Calculated properties

## monoclinic MnGeSe₄ (space group P2/m, no. 10), FM ordering
DFT-LDA results
magnetization M: 0.43 μB/atom

## trigonal Ag₂Mg₂Sr₃Sb₄ (space group P-3m1, no. 164)
PET-MAD-S 1.6 (machine-learned potential) results
bulk modulus B0: 41 GPa

## HfTiSnS6 (space group R-3), +1.5% uniaxial strain along [11-20]
HSE06+D3 results
average volume per atom: 22.3 Å³/atom

## Pt7Ni (space group Fm-3m), -1% uniaxial strain along [111]
MACE-MPA-0 (machine-learned potential) results
average volume per atom: 15.2 Å³/atom

## tetragonal BIT, under an applied pressure of 5 GPa
DFT (PBEsol) results
calculated VBM–CBM gap: 1.84 eV
observed: Bi4Ti3O12 (phase not stated) at ambient pressure: band gap 3.1 eV

## tetragonal AgFe₈ (space group I4/mmm, no. 139), treated as non-magnetic
DFT (PBEsol) results
average DOS within approximately ±0.2 eV of the Fermi level: 1.483 states/eV per atom
total energy with respect to the ferromagnetically initialised solution: 91.40 meV per Fe atom

## body-centered cubic wolfram, under uniaxial strain of -2.25% in the [111] direction
DFT-LDA results
calculated VBM–CBM gap: 0.00 eV
observed: unstrained W (Im-3m): band gap 0 eV (a metal, no gap)

## rhombohedral Mg₂SrP₂O₈ (space group R-3, no. 148)
B1WC results
calculated direct band gap: 7.100 eV

## cubic OsAc₂KSe₆ (space group Fm-3m, no. 225)
r2SCAN meta-GGA results
calculated VBM–CBM gap: 0.00 eV

## rhombohedral SrMnO₃ (strontium manganese trioxide) (space group R-3c, no. 167)
PET-OMat-S (machine-learned potential) results
remark: not the ground state
average volume per atom: 11.7 Å³/atom
observed: SrMnO3 (P63/mmc): volume 11.64 Å³/atom (diffraction)

## rhombohedral Ni₂Co₂RuSi₁₀ (space group R3m, no. 160), under uniaxial strain of +1.2% in the [0001] direction
r2SCAN meta-GGA results
mean ε_trans: -0.333 %

## rhombohedral MgAl₂O₄ (magnesium aluminum oxide) (space group R3m, no. 160)
r2SCAN meta-GGA results
electron effective mass: 0.43 m₀

## orthorhombic Ga₂BaB₂O₇ (space group Cmcm, no. 63)
MACE-MPA-0 (machine-learned potential) results
average volume per atom: 13.0 Å³/atom
observed: volume 12.36 Å³/atom (diffraction)

## tetragonal NS₂ (space group P4₂nm, no. 102)
rev-vdW-DF2 results
calculated direct band gap: 1.396 eV

## beta-boric oxide
rSCAN results
calculated direct band gap: 9.634 eV

## D022 zirconium trialuminide
optB88-vdW results
bulk modulus B0: 95 GPa